Computed values

| Compound | Symmetry | System | experiment | Theory | Remark | Result |
|---|---|---|---|---|---|---|
| InGaP2 | P3m1 | - | Ga0.5In0.5P (alloy, F-43m): band gap 1.9 eV (298 K, direct, random alloy (disordered Ga/In)) | HSE | - | calculated smallest direct gap 1.336 eV; hole mass (harmonic mean over directions) 0.287 m_e |
| Lu2ScInN | P4/mmm | - | - | AM05 | - | bulk modulus 106 GPa |
| AgCu2Sn4 | R-3m | - | - | GGA-PBEsol | - | density of states within about 0.2 eV of the Fermi level 0.397 states/eV per atom |
| Cs2Rb2Au2PAs | Pm | - | - | RS-DDH | - | calculated band gap 1.56 eV |
| tetragonal In2MoO6 (indium molybdenum oxide) | I-42m | - | - | HSE06+BSE | - | binding energy of the lowest direct exciton 0.518 eV; energy of the lowest bright exciton 3.444 eV; refractive index at 589 nm with excitons 2.163 |
| rhombohedral PbZn3S3Te | R3m | - | - | PET-OMat-S (machine-learned potential) | - | formation energy -0.56 eV/atom |
| PdCu15 | P-6m2 | - | - | SevenNet-0 (machine-learned potential) | - | bulk modulus 149 GPa |
| ScNi2 | Fd-3m | +2% uniaxial strain along [001], other dimensions held | - | PET-OMAD-S (machine-learned potential) | - | energy relative to the unstrained cell 3.389 meV/atom; uniaxial stress, positive in tension 4.043 GPa |
| orthorhombic SiCl3At | Pmn21 | - | - | DD-r2SCANH | - | calculated smallest direct gap 6.701 eV |
| orthorhombic HfO2 (hafnium dioxide) | Pca21 | +3.38% [010]/[001] shear strain | unstrained HfO2 (monoclinic, P21/c): smallest direct gap 5.61 eV (powder, 300 K, diffuse reflectance) | optB88-vdW | - | calculated smallest direct gap 4.607 eV |
| orthorhombic Cd2MgSe3 (cadmium magnesium selenide) | Immm | - | - | r²SCAN | - | volume 22.3 Å³/atom |
| tetragonal intermetallic MnRh2In | P4/mmm | (001) plane strained biaxially by -2% | - | r²SCAN | - | lowest optical phonon at the zone centre (negative if imaginary) 141.4 cm⁻¹ |
| rhombohedral intermetallic Al2W3 | R-3m | - | - | r²SCAN | - | volume 15.4 Å³/atom |
| monoclinic LiCdI3 (lithium cadmium iodide) | C2/m | - | - | vdW-DF3-opt1 | doubtful: it includes the strain energy of another functional's geometry | formation energy -1.09 eV/atom |
| hexagonal Mn2CoN (manganese cobalt nitride) | P-6m2 | - | - | HSE | - | magnetic moment 1.95 μB/atom |
| monoclinic Co5B2 (cobalt boride) | C2/c | - | - | LDA | doubtful: it includes the strain energy of another functional's geometry | formation energy -0.26 eV/atom |
| hexagonal YHf3N4 (yttrium hafnium nitride) | P63/mmc | - | - | BEEF-vdW | - | density of states within about 0.4 eV of the Fermi level 0.292 states/eV per atom |
| rhombohedral Na4HgP2 (sodium mercury phosphide) | R-3m | +0.75% [0001] uniaxial strain | unstrained Na4HgP2 (R-3m): volume 26.32 Å³/atom (diffraction) | GGA-PBEsol | - | volume 26.0 Å³/atom |
| rhombohedral Cd3S2Se | R3m | - | - | N12 | - | bulk modulus 55 GPa |
| MgGaAlSe2TeS | P1 | P1 order with 50% unlike pairs | - | HSE | - | density 3.947 g/cm³; mean distance to the nearest neighbour 2.406 Å; lattice constant a 6.769 Å; lattice constant b 8.285 Å; lattice constant c 10.68 Å |
| In3AsSb2 | P-3m1 | -1.6% uniaxial strain along [0001] | - | BLYP | - | density of states within about 0.4 eV of the Fermi level 0.552 states/eV per atom |
| orthorhombic CuO (copper(II) oxide) | Cmce | +1% [100] uniaxial strain | unstrained CuO (C2/c): density 6.5 g/cm³ (298 K) | r²SCAN | - | lattice constant a 3.931 Å; lattice constant b 5.361 Å; lattice constant c 7.794 Å; density 6.434 g/cm³; mean distance to the nearest neighbour 1.952 Å; shortest distance from O to its first shell of neighbours 1.952 Å |
| monoclinic Ca5P8 (calcium phosphide) | C2/m | (001) plane strained biaxially by -1% | - | LDA | - | hole mass (harmonic mean over directions) 0.532 m_e |
| cubic GaSb (gallium(III) antimonide) | Pa-3 | (111) biaxial strain, ε∥ = +1.6%, ε⊥ = 0 | - | PET-OMAD-S (machine-learned potential) | - | energy relative to the unstrained cell 4.464 meV/atom; mean in-plane stress, positive in tension 1.640 GPa |